Simulation summary

Calculations on cubic double perovskite InNbO6Pb2 with DFT-r2SCAN yield a cell volume per atom of 13.8 Å³/atom.
Calculations on Ga2MnSe4 in I-4 (-3.6% (001) biaxial strain) with B3LYP yield a maximum local spin moment of 4.484 Bohr magnetons, an E_strained − E_unstrained of 10.64 meV atom⁻¹ and a mean biaxial stress (tension positive) of -1.842 GPa. Experimentally, unstrained Ga2MnSe4 (I-4) has an ordered moment of 4.8 μB (for Mn, neutron powder diffraction at 4.2 and 3 K).
With DFT-r2SCAN, we obtain for Hf2ZrTi3Nb3Ga3 in Cmm2 a cell volume per atom of 18.0 Å³/atom.
With PET-OMat-S+D3(BJ) (machine-learned potential), we obtain for Al5AsSb4 in I-4 a cell volume per atom of 27.7 Å³/atom.
Calculations on Mg4HgS2Se3 in R3m with DFT-r2SCAN yield a mh* (harmonic average over directions) of 0.385 m₀.
Calculations on B2F10Li3Na in C2/m (+1% (001) biaxial strain) with HISS yield a lowest q = 0 optical phonon frequency ν_opt (minus sign if imaginary) of -70.52 cm-1.
With DFT-r2SCAN, we obtain for A-type Gd2O3 (under +3.38% shear between [1-100] and [0001]) a lowest q = 0 optical phonon frequency ν_opt (minus sign if imaginary) of 103.4 cm-1.
With HSE06+BSE, we obtain for 3R-AlCuO2 (+3% (10-10) biaxial strain) (remark: doubtful: the reference from which the result counts may be unsound) a binding energy of the first direct exciton of 0.832 eV.
Calculations on Ba2NbO6Sc in C2/m (in the unit cell of Sr2ScNbO6) with HSE06+BSE yield a binding energy of the first direct exciton of 0.470 eV and a n_BSE(589 nm) of 2.325.
With PBEsol+DMFT, we obtain for Al2PtRu3Ti2 in I-4m2 a highest long-lived on-site d-electron moment in the paramagnetic (PM) phase of 0.040 Bohr magnetons and a largest instantaneous d-shell moment m_inst of 1.526 Bohr magnetons.
With r²SCAN+SOC, we obtain for CuNbRh2 in P4/mmm a cell volume per atom of 14.0 Å³/atom.
Calculations on Au2Ge2TiY in P3m1 with MACE-MPA-0 (machine-learned potential) yield an isotropic shear modulus μ (Hill approximation) of 38.34 GPa, a VRH-averaged elastic modulus E of 100.9 GPa, an elastic stiffness constant C11 of 157.5 GPa, an elastic stiffness constant C12 of 90.95 GPa, an elastic stiffness constant C13 of 63.75 GPa and an elastic stiffness constant C33 of 104.4 GPa.
Calculations on AlB2N3 in P3m1 with DFT-r2SCAN (remark: doubtful: a label or description may not fit the structure that was computed) yield a longest center-to-vertex distance in the N coordination polyhedron of 1.677 angstrom.
With DFT-HSE06, we obtain for In2Te3 in I4_1md a computed electronic band gap of 1.94 eV. When In2Te3 (high-temperature, sphalerite, F-43m) is measured, the band gap is 1.04 eV (298 K).
With SevenNet-l3i5 (machine-learned potential), we obtain for MgNb2O5 in Cmcm a formation enthalpy of -2.44 eV atom⁻¹.
Calculations on SnCdS2 in P-3m1 (on the lattice of SnHgS2) with DFT-HSE06 yield an electronic density of states near the Fermi level (within about 0.2 eV) of 0.160 states/eV per atom and a mean magnitude of the group velocity on the Fermi surface of 4.802 10⁵ m/s.